When La₂GeCl₂ (space group R3̄m) (under biaxial strain of +1.6% in the (0001) plane) is calculated with rev-vdW-DF2, the volume is 30.8 Å³/atom. When cubic BaZrO3 (space group Pm-3m) (-2% biaxial strain in the (110) plane) is calculated with r2SCAN meta-GGA, the volume is 14.5 Å³/atom. In experiments on unstrained BaZrO3 (Pm-3m), the volume is 14.73 Å³/atom (diffraction). When beta-MoGe₂ (-1.5% uniaxial deformation along [100]) is calculated with PET-OMat-S (machine-learned potential), the volume is 15.3 Å³/atom. As measured, unstrained MoGe2 (Pnma) has a volume of 15.65 Å³/atom (diffraction). When β-quartz SiO₂ (-2.4% uniaxial deformation along [0001]) is calculated with HSE06 hybrid DFT, the volume is 13.6 Å³/atom. Experimentally, unstrained SiO2 (P6222) has a volume of 13.23 Å³/atom (diffraction). We ran r2SCAN meta-GGA on ordered Zn₀.₇₅Hg₀.₂₅S₀.₇₅Te₀.₁₂₅Se₀.₁₂₅ (space group Imm2) (under biaxial strain of -1.6% in the (001) plane) and found that its volume is 22.3 Å³/atom. We ran r2SCAN meta-GGA on Rb₂HCl (space group P4/mmm) and found that its volume is 33.3 Å³/atom. We ran DFT (PBEsol) on N-Nb2O5 (space group C2/m) (-1% biaxial strain in the (001) plane) and found that its volume is 13.8 Å³/atom. Measurements on unstrained Nb2O5 (C2/c) find a volume of 11.91 Å³/atom (diffraction). We ran r2SCAN meta-GGA on Sn₂Ge₂Si₃ (space group R3m) (under biaxial strain of -0.8% in the (0001) plane) and found that its volume is 24.5 Å³/atom. When NbW (space group Cmmm) is calculated with mBEEF, the volume is 16.3 Å³/atom. We ran r2SCAN-L on SrMgSn₂Se₄ (space group Cmmm) (under biaxial strain of -1.5% in the (100) plane) and found that its volume is 25.9 Å³/atom. We ran r2SCAN meta-GGA on InBPSb (space group P3m1) (-2.4% uniaxial strain along [1-100]) and found that its volume is 21.5 Å³/atom. When In3Al2P5 (space group C2/m) (-2.4% biaxial strain in the (001) plane) is calculated with PET-OMat-S (machine-learned potential), the volume is 18.6 Å³/atom. We ran mBEEF on SrPd₂AsP₃ (space group Imm2) and found that its volume is 20.0 Å³/atom. When Y₂NiPtGa₄Al₈ (space group I4/mmm) is calculated with DFT (PBEsol), the volume is 17.5 Å³/atom. We ran PET-MAD-S 1.6 (machine-learned potential) on Ag4Au4Al (space group Cm) (-2% biaxial strain in the (001) plane) and found that its volume is 17.1 Å³/atom. When Mg2Sc2Hf (space group I4/mmm) is calculated with r2SCAN meta-GGA, the volume is 23.1 Å³/atom. When In2Al2P3Sb (space group Cm) is calculated with PBEsol+D3, the volume is 24.2 Å³/atom. We ran PET-OMat-S+D3(BJ) (machine-learned potential) on C₃H₆Cl₆Si₃ (space group P1̄) (external pressure of 2 GPa) and found that its volume is 14.5 Å³/atom. In experiments on C3H6Cl6Si3 (P-1) at ambient pressure, the volume is 17.37 Å³/atom (293 K, diffraction). We ran HSE06 hybrid DFT on AlB4NP4 (space group R3m) (at 10 GPa) and found that its volume is 11.0 Å³/atom. We ran DFT (PBEsol) on TaW₄MoN₆ (space group P6̄m2) (under biaxial strain of +3% in the (112̄0) plane) and found that its volume is 10.6 Å³/atom. We ran r2SCAN meta-GGA on WO3 (space group P4/nmm) and found that its volume is 14.0 Å³/atom. In experiments on it, the volume is 13.83 Å³/atom (diffraction). We ran DFT (PBEsol) on ordered CdSn₀.₅Ge₀.₅As₂ (space group I4̄2m) and found that its volume is 26.4 Å³/atom. When ordered InSb₀.₅As₀.₅ (space group P4̄m2) (+0.5% uniaxial deformation along [110]) is calculated with DFT (PBEsol), the volume is 31.4 Å³/atom. When YIr₂B₂ (space group Fddd) is calculated with DFT (PBEsol), the volume is 14.3 Å³/atom. As measured, it has a volume of 14.40 Å³/atom (diffraction).